Simulation summary

formula & space group & system & theory & remark & result & measured \\
\hline
HfPtS$_2$Se$_2$ & - & 2D slab & SCAN & - & mean electron effective mass 0.40 electron masses & - \\
alpha-Si3N4 & P31c & +1% biaxial strain in the (0001) plane & GGA-PBE & - & lattice constant a 7.889 Å; lattice constant c 5.631 Å; density 3.070 g/cm³; mean distance to the nearest neighbour 1.746 Å; shortest distance from N to its first shell of neighbours 1.739 Å; longest distance from N to its first shell of neighbours 1.766 Å & unstrained Si3N4 (α, P31c): density 3.19 g/cm³ (powder, X-ray density, X-ray diffraction); unstrained Si3N4 (α, hexagonal, P31c): a = 7.8 Å \\
tetragonal BaTiO3 & P4mm & -0.75% biaxial strain in the (001) plane & GGA-PBEsol & doubtful & lattice constant c 4.076 Å; strain normal to the (001) plane 0.982 % & unstrained BaTiO3 (ferroelectric tetragonal perovskite, P4mm): a = 3.992, c = 4.036 Å (300 K) \\
TaSSe & P-6m2 & - & r²SCAN & doubtful & density of states within about 0.4 eV of the Fermi level 0.616 states/eV per atom & - \\
LaPbAlNbO6 & P42/mmc & - & r2SCAN+rVV10 & - & density of states within about 0.4 eV of the Fermi level 0.295 states/eV per atom; energy relative to the F-43m order 9.187 meV/atom & - \\
Ge$_2$Si$_3$ & R$\bar{3}$m, rhombohedral & - & PET-MAD-S 1.6 (machine-learned potential) & - & volume 21.1 Å³ per atom & - \\
Mg$_2$TiGeO$_6$ & R3, rhombohedral & +1.6% uniaxial strain parallel to [0001] & GGA-PBEsol & - & volume 10.1 Å³ per atom & - \\
NiAg$_3$ & P4/mmm, tetragonal & - & GGA-PBEsol & - & density 10.58 g/cm³; mean distance to the nearest neighbour 2.677 Å; lattice constant a 2.818 Å; lattice constant c 7.554 Å; mean distance from the Ni site to its 14 nearest neighbours 2.847 Å & - \\
Hg$_4$S$_2$SeTe & Pmmm, orthorhombic & - & r²SCAN & doubtful & formation energy -0.03 eV per atom & - \\
hcp cobalt metal & P6$_3$/mmc, hexagonal & +2% uniaxial strain parallel to [0001] & GGA-PBE & - & density of states within about 0.2 eV of the Fermi level 0.859 states/eV per atom; mean Fermi velocity 3.773 10⁵ m/s; spin polarisation near the Fermi level -66.39 %; largest spin moment on one atom 1.690 μB & unstrained Co (P63/mmc): ordered moment 1.71 μB (powder, for Co) \\
Ru2NiCu & R3m & - & LDA & - & density of states within about 0.2 eV of the Fermi level 1.122 states/eV per atom; mean Fermi velocity 3.346 10⁵ m/s & - \\
Nb$_2$VN$_3$ & Cm, monoclinic & - & CHGNet 0.3.0 (machine-learned potential) & - & volume 10.3 Å³ per atom & - \\